Crystal; Space group; System; Theory; Result; experiment
Sr2CaO3; P-3m1; +0.5% biaxial strain in the (0001) plane; M06; calculated smallest direct gap 5.804 eV; -
PBiO₅; C2/c; -; DD-r2SCANH; calculated smallest direct gap 3.418 eV; -
MgZnSSe; Pmm2; -; GW (G₀W₀@HSE06); calculated smallest direct gap 3.917 eV; -
potassium calcium bromide (KCaBr₃); Cmcm; -2.25% biaxial strain in the (001) plane; DD-r2SCANH; calculated smallest direct gap 7.438 eV; -
Ba₄CaTe₅; I4/mmm; -; HSE; calculated smallest direct gap 2.265 eV; -
In₃Al₂Sb₂As₃; R3m; +1% uniaxial strain along [1-100]; r2SCAN0+SOC; "calculated smallest direct gap 0.850 eV; energy relative to the unstrained cell 0.814 meV/atom; uniaxial stress, positive in tension 0.919 GPa"; -
cubic caesium cadmium chloride; Pm-3m; -; HSE; calculated smallest direct gap 3.642 eV; CsCdCl3 (P63/mmc): optical gap = 4.75 eV (optical absorption)
tellurium dioxide (TeO₂); Fdd2; -; TM; calculated smallest direct gap 3.842 eV; TeO2 (alpha-TeO2 (paratellurite), P41212): smallest direct gap = 3.79 eV (powder, diffuse reflectance spectroscopy)
RbCu₂VS₄; Ama2; -; HISS; calculated smallest direct gap 2.658 eV; band gap = 1.45 eV (optical measurement)
zinc-blende gallium(III) nitride; -; -1% biaxial strain in the (110) plane; r2SCAN+D3(BJ); calculated smallest direct gap 2.223 eV; unstrained GaN (zincblende, F-43m): band gap = 3.3 eV (0 K)
LiSc₂NbO₆; R3; -; TASK; calculated smallest direct gap 4.924 eV; -
Cs₂AuBr; R-3m; -; HSE; calculated smallest direct gap 3.730 eV; -